First-principles data

Crystal & Space group & System & Method & Remark & Result & experimental value \\
\hline
SrAl$_2$O$_4$ & No. 11 & - & HSE06 hybrid DFT & - & calculated minimum vertical band gap 6.450 eV & SrAl2O4 (P21): band gap = 6.5 eV \\
YbBr$_2$ & No. 164 & - & DD-RSH-CAM & 4f levels left out & calculated bandgap 6.89 eV & - \\
Mo$_3$MnAl$_2$C$_2$ & No. 156 & - & r2SCAN meta-GGA & - & net magnetization 0.27 μB/atom & - \\
SrAg$_3$ & No. 194 & - & DFT (PBEsol) & doubtful & electronic density of states near the Fermi level (within about 0.2 eV) 0.323 states/eV per atom & - \\
Sc$_5$FeAg$_4$ & No. 123 & - & r2SCAN meta-GGA & doubtful: it includes the strain energy of another functional's geometry & E$_{form}$ -0.20 eV per atom & - \\
HfZrVSe$_6$ & No. 146 & - & rVV10 & - & theoretical density 6.066 g/cc; nearest-neighbor distance averaged over all atoms 2.611 Å; lattice constant a 6.405 Å; c-axis lattice parameter 18.36 Å; average Se-site bond length (3 nearest neighbors) 2.659 Å & - \\
C10H8Br2F2Sb2Pt & P-1 & +2% biaxial strain in the (100) plane, other dimensions held & HSE06+D3 & - & nearest-neighbor distance averaged over all atoms 1.356 Å; shortest C nearest-neighbour distance 1.080 Å; longest C–neighbour distance in the first coordination sphere 1.399 Å & - \\
Ir$_7$Pb & No. 225 & - & DFT (PBEsol) & - & G$_{VRH}$ 173.6 GPa; VRH-averaged elastic modulus E 442.0 GPa; C$_{11}$ 500.0 GPa; C$_{12}$ 236.3 GPa; C$_{44}$ 208.8 GPa; VRH Poisson's ratio 0.273 & - \\
Li$_2$WF$_6$ & No. 149 & - & DFT-LDA & - & electronic density of states near the Fermi level (within about 0.2 eV) 1.439 states/eV per atom & - \\
Hg$_2$Be$_2$SeTe$_3$ & No. 156 & - & HSE06 hybrid DFT & - & calculated minimum vertical band gap 0.458 eV & - \\
SrFeAlSe4 & P4/nbm & - & AM05 & - & net magnetization 0.68 μB/atom & - \\
HfSe & No. 194 & - & RPA@PBEsol & doubtful: it includes the strain energy of another functional's geometry & E$_{form}$ -1.16 eV per atom & - \\